Calculated properties

When GaNbO4 [Cmmm] is calculated with DFT (PBEsol), the bulk modulus K is 201 GPa. We ran PBE+D3(BJ) on Hf$_2$S$_3$Se [P3m1] ((0001) in-plane biaxial strain of +1.5%) and found that its hole eff. mass (directional harmonic avg.) is 0.311 m_e, its ΔE vs. the undeformed cell is 4.271 meV per atom and its mean in-plane stress (negative in compression) is 2.296 GPa. We ran r2SCAN meta-GGA on rock-salt tin(II) telluride [Fm$\bar{3}$m] and found that its cell volume per atom is 32 A^3/atom. Experimentally, it has a volume of 31.45 Å³/atom (diffraction). We ran DFT (PBEsol) on GaInCu$_2$O$_4$ [C2/m] (at 5 GPa) and found that its lowest q = 0 optical phonon frequency ν$_{opt}$ (minus sign if imaginary) is 96.53 1/cm. When ZnMg$_4$S$_5$ [I4/m] is calculated with DFT (PBE), the ΔH$_f$ is -1.2 eV atom⁻¹. When TiSi3C4 [P3m1] is calculated with SevenNet-0 (machine-learned potential), the ΔH$_f$ is -0.3 eV atom⁻¹. We ran r2SCAN meta-GGA on Mg [Im-3m] and found that its electronic density of states near the Fermi level (within about 0.2 eV) is 0.386 states/eV per atom, its mean Fermi speed is 11.44 10⁵ m/s, its elastic constant C$_{11}$ is 39.53 GPa, its elastic constant C$_{12}$ is 39.43 GPa and its elastic constant C$_{44}$ is 36.14 GPa. We ran DFT-LDA on Pt$_2$SnSe$_6$ [P$\bar{3}$m1] ((0001) in-plane biaxial strain of +3%) and found that its electronic density of states near the Fermi level (within about 0.2 eV) is 0.181 states/eV per atom. We ran PBE+SOC on ReTa [Cmmm] and found that its ΔH$_f$ is -0.2 eV atom⁻¹. When AlB$_3$N$_4$ [Imm2] (at 1 GPa) is calculated with MACE-MPA-0+D3(BJ) (machine-learned potential), the cell volume per atom is 10 A^3/atom. When PbSnSi$_{14}$ [P$\bar{4}$2m] (lattice parameters set to SnGeSi$_{14}$ values) is calculated with PBE0, the calculated minimum direct energy gap is 1.043 eV. We ran DFT (PBE) on Zn$_5$S$_3$Se$_2$ [R3m] and found that its cell volume per atom is 21 A^3/atom. We ran DFT (PBEsol) on MgAl [Imma] and found that its cell volume per atom is 19 A^3/atom. When Al$_2$YLaO$_6$ [Imm2] is calculated with revTPSS (remark: doubtful), the hole eff. mass (directional harmonic avg.) is 1.603 m_e. When nickel monosilicide [Pmmn] ([010] axis strained uniaxially by -1.2%) is calculated with PET-OMat-S (machine-learned potential), the cell volume per atom is 12 A^3/atom. In the lab, unstrained NiSi (Pnma) shows a volume of 12.15 Å³/atom (diffraction). When In$_2$TeS [Fmmm] is calculated with AM05, the calculated E$_g$ is 0.0 eV. When TiSi$_2$O$_6$ [C2] ((001) biaxial strain, ε$_∥$ = -3%, ε$_⊥$ = 0) is calculated with DFT (PBE), the hole eff. mass (directional harmonic avg.) is 2.750 m_e, the ΔE vs. the undeformed cell is 6.278 meV per atom and the mean in-plane stress (negative in compression) is -2.023 GPa. When Tl$_2$Ag$_2$AsCl [Pmn2$_1$] ([001] axis strained uniaxially by +1%) is calculated with DFT (PBE), the longest center-to-vertex distance in the Ag coordination polyhedron is 2.721 angstrom and the mean transverse normal strain is -0.675 %. When PtFe [I41/amd] is calculated with DFT-LDA, the electronic density of states near the Fermi level (within about 0.2 eV) is 0.916 states/eV per atom, the mean Fermi speed is 2.992 10⁵ m/s, the spin polarization ratio near the Fermi energy is -53.20 % and the max. atomic spin moment m$_s$ is 2.830 μB. As measured, PtFe (CuAuI type, P4/mmm) has an ordered moment of 2.8 μB (for Fe, 300 K, ordered, moment parallel to c, neutron diffraction). We ran DFT (PBE) on Cu$_2$Ag$_2$OS [Cmm2] ([100] axis strained uniaxially by -2%) and found that its cell volume per atom is 19 A^3/atom. We ran MACE-MPA-0 (machine-learned potential) on half-Heusler lithium zinc arsenide [F$\bar{4}$3m] and found that its cell volume per atom is 18 A^3/atom. When AlMo$_6$Ti [Pm$\bar{3}$] ([111] axis strained uniaxially by -1.5%) is calculated with DFT (PBE), the electronic density of states near the Fermi level (within about 0.2 eV) is 0.708 states/eV per atom, the ΔE vs. the undeformed cell is 2.294 meV per atom and the stress along the uniaxial loading direction (positive for tension) is -3.001 GPa. We ran MACE-MPA-0 (machine-learned potential) on Nb$_2$TiHfN$_4$ [P2/m] and found that its bulk modulus K is 292 GPa. When AlInNSb [Cm] is calculated with DFT (PBEsol), the ΔH$_f$ is -0.2 eV atom⁻¹. When Sc4Se3Te3 [P2/m] is calculated with PET-OMAD-S+D3(BJ) (machine-learned potential) (remark: without LO-TO splitting), the ω$_{max}$(Γ) is 297 1/cm. We ran DFT (PBEsol) on Mn$_2$PtCu [F$\bar{4}$3m] (remark: not the ground state) and found that its ΔH$_f$ is 0.1 eV atom⁻¹. We ran DFT (PBE) on α-iron(II) sulfate (spins antiparallel between neighbouring (010) planes) and found that its calculated E$_g$ is 0.2 eV. When GeHf$_2$N$_4$ [I$\bar{4}$2d] is calculated with PET-MAD-S 1.6 (machine-learned potential), the ΔH$_f$ is -1.3 eV atom⁻¹. We ran WC on a free-standing 2D crystal of CdGeI$_6$ and found that its ionization energy is 6.0 eV. We ran DFT (PBEsol) on HfTi$_2$O$_5$ [Cm] ((001) in-plane biaxial strain of +2.4%) and found that its cell volume per atom is 12 A^3/atom. When Zn$_3$HgS$_4$ [P3m1] ((0001) biaxial strain, ε$_∥$ = +1.5%, ε$_⊥$ = 0) is calculated with r2SCAN meta-GGA, the hole eff. mass (directional harmonic avg.) is 0.456 m_e. When a sheet of AsTeCl is calculated with r2SCAN meta-GGA, the distance between the outermost atomic planes is 4.694 angstrom and the a is 3.726 angstrom.